First-principles data

| formula | space group | case | lab value | theory | remark | cell volume per atom [Å^3/atom] |
|---|---|---|---|---|---|---|
| Zr4Co7Ge6 | Im-3m | - | - | DFT (PBE) | - | 14 |
| NaH2PO3Te | Cm | - | - | MACE-MPA-0 (machine-learned potential) | doubtful: it relaxed to a cell whose proportions differ from the given one's by over 8% | 16 |
| PtCu5 | P-3m1 | - | - | MACE-MPA-0 (machine-learned potential) | - | 13 |
| Hf2Ag | I4/mmm | - | - | DFT (PBEsol) | - | 20 |
| full-Heusler TaFe2Al | Fm-3m | - | - | MACE-MPA-0 (machine-learned potential) | - | 13 |
| Co2NiAg | P3m1 | - | - | EAM (force field) | - | 13 |
| B3 MgSe | - | - | - | DFT (PBEsol) | - | 26 |
| ScPb2NbO6 | Pmm2 | - | - | DFT (r2SCAN) | - | 14 |
| CaC2-type BaO2 | - | - | volume = 16.52 Å³/atom (diffraction) | DFT (PBEsol) | - | 16 |
| PbAl2ZrO6 | P4/mmm | - | - | DFT (PBEsol) | - | 10 |
| Si8C7Ge | Pm | uniaxial [010] strain of -0.75% | - | PET-OMAD-S (machine-learned potential) | - | 11 |
| moschelite (HgI) | - | - | volume = 35.39 Å³/atom (diffraction) | r2SCAN+D3(BJ) | - | 36 |